trigonal Al₃Se₂S (space group P3m1, No. 156) was studied in SG4 (remark: doubtful: it includes the strain energy of another functional's geometry), where its ΔEf equals -0.66 eV atom⁻¹.

rhombohedral TaSe₂ (space group R3m, No. 160) (at 6 GPa) was studied in DFT-LDA, where its electronic density of states near the Fermi level (within about 0.2 eV) equals 0.746 states/eV per atom and its average band velocity magnitude at EF equals 3.053 10⁵ m/s.

Within mBJ, orthorhombic ordered Ga₀.₄Al₀.₆N (space group Imm2, No. 44) (+2.25% shear strain between [001] and [100]) is found to have a calculated lowest direct band-gap energy E_dir of 4.140 eV. In experiments on Ga0.4Al0.6N (alloy, P63mc), the band gap is 5.0 eV (film, 10 K, band-edge photoluminescence peak).

tetragonal Ti₃Au₂In (space group P4/mmm, No. 123) was studied in DFT (PBEsol), where its a-axis length equals 2.930 Å, its unit cell dimension c equals 11.91 Å, its density ρ equals 10.60 g/cm^3, its nearest-neighbor distance averaged over all atoms equals 2.831 Å, its shortest bond length from In to its first coordination sphere equals 2.930 Å and its maximum first-shell bond length around indium equals 2.975 Å.

cubic LiHfIrSi (space group F-43m, No. 216) was studied in MACE-MPA-0 (machine-learned potential), where its ΔEf equals -0.79 eV atom⁻¹.

Within HSE03, TaPt3Se8 (space group C2/m) (+0.8% uniaxial strain along [001]) is found to have an electronic density of states near the Fermi level (within about 0.4 eV) of 0.226 states/eV per atom.

monoclinic Ba₂BiTaO₆ (+0.75% uniaxial strain along [001]) was studied in DFT (PBEsol), where its photon energy at which the absorption coefficient reaches 10 μm⁻¹ equals 3.196 eV, its R at 589 nm equals 19.99 %, its refractive index at 589 nm equals 2.617, its k (589 nm) equals 0.000, its refractive index at 193 nm equals 1.783 and its k (193 nm) equals 1.339.

Within MACE-MPA-0 (machine-learned potential), Mn2GeSe4 (space group I-42m) (-0.8% uniaxial strain along [001]) is found to have a V/N of 26.4 Å³/atom. In the lab, unstrained Mn2GeSe4 (Pnma) shows a volume of 23.35 Å³/atom (diffraction).

Within DFT (PBEsol), InAl3AsSb3 (space group P3m1) (remark: doubtful: the gap is so narrow that the bands may be inverted) is found to have a hole effective mass (harmonic mean over directions) of 0.130 mₑ.

Within r2SCAN+rVV10, rhombohedral Sr₂PtNi₃ (space group R-3m, No. 166) is found to have a ΔEf of -0.22 eV atom⁻¹.

Within DFT (PBEsol), orthorhombic HfNb₂P (space group Cmcm, No. 63) is found to have a ΔEf of -0.83 eV atom⁻¹.

Within r2SCAN meta-GGA, Ir5Ni (space group Cmmm) is found to have a V/N of 13.8 Å³/atom.